AlBN2 (P3m1), -2.25% uniaxial strain along [1-100] / HSE06@PBE / calculated band gap 5.4 eV
TcSi (P213) / LDA / calculated band gap 0.0 eV
PbFBr (P4/nmm) / PBEsol / calculated band gap 2.5 eV
AlN3ScY (P3m1) / B3LYP / calculated band gap 1.8 eV
rock-salt MgS (Fm-3m) / GW (G0W0 from PBE) / calculated band gap 4.2 eV
anti-La2O3-type Mg3Sb2, at a pressure of 2 GPa / HSE06@PBE / calculated band gap 0.6 eV [expt.: Mg3Sb2 (P-3m1) at ambient pressure: band gap = 0.82 eV (0 K)]
SeZn (F-43m), lattice parameters set to ZnS values / GW (G0W0 from PBE) / calculated band gap 3.2 eV [expt.: unstrained SeZn (phase not stated): band gap = 2.7 eV (300 K, direct; zincblende and wurtzite not distinguished)]
AgMgSb (F-43m), at a pressure of 1.5 GPa / WC / calculated band gap 0.0 eV [expt.: AgMgSb (I-4c2) at ambient pressure: band gap = 0.16 eV (estimate from experiment)]